[MACE-MPA-0 (machine-learned potential)] SnCd3Te4 (space group R-3m): lowest zone-center optical phonon frequency (negative if imaginary) = 13.09 1/cm
[HSE06] PbNa2GeCl6 (space group R3): atomic volume = 30.0 A^3/atom
[PBEsol] Mo6Mn4CoPd (space group I4/mmm), on the lattice of V6Mn4CoPd: DOS within ~0.4 eV of EF = 1.066 states/eV per atom, DOS spin polarization near EF = -3.44 %, maximum site-projected spin moment = 0.743 μB
[PBEsol] LaYIn2S6 (space group Pmn21) (remark: doubtful: the cell and its end members may not have kept one structure): E_mix (ref. YInS3 and LaInS3, both Pnma) = 1.449 meV atom⁻¹
[vdW-DF3-opt1] CuAg (space group Pmma): DOS within ~0.2 eV of EF = 0.317 states/eV per atom, average band velocity magnitude at EF = 10.15 10⁵ m/s
[rMS-RPBEl] D019 Ir3Mo: atomic volume = 14.2 A^3/atom [expt.: volume = 14.29 Å³/atom (diffraction)]
[evGW0@PBEsol] SrPdH4 (space group Immm): calculated Eg^dir = 3.252 eV
[r2SCAN+D3(BJ)-ATM] Bi2LaO4Br (space group P4/mmm), +1.6% uniaxial strain along [100] (remark: without LO-TO splitting): highest phonon wavenumber at q = 0 (without LO–TO splitting) = 511 1/cm
[CAM-B3LYP] Zn2MgO3 (space group P3m1), +3% biaxial strain in the (0001) plane: calculated Eg^dir = 5.996 eV [expt.: Zn2MgO3 (alloy, P63mc): band gap = 3.99 eV (film, optical transmission)]
[OFR2] CaCs2TeS (space group Ima2): conduction-band effective mass = 0.34 m_e
[vdW-DF2] NaPt2Te3 (space group R-3m): atomic volume = 31.2 A^3/atom
[PET-OMat-S+D3(BJ) (machine-learned potential)] SnAlSrH (space group P3m1): atomic volume = 21.6 A^3/atom
[r2SCAN] WTi3 (space group Cmcm): atomic volume = 16.5 A^3/atom
[r2SCAN] half-Heusler RuTaSb, +1.2% uniaxial strain along [001]: atomic volume = 19.5 A^3/atom
[r2SCAN] AlGaIn2As4 (space group R3m): ΔHf = -0.44 eV atom⁻¹
[PET-OMat-S (machine-learned potential)] HgRb2SiSe4 (space group I-42m) (remark: without LO-TO splitting): highest phonon wavenumber at q = 0 (without LO–TO splitting) = 383 1/cm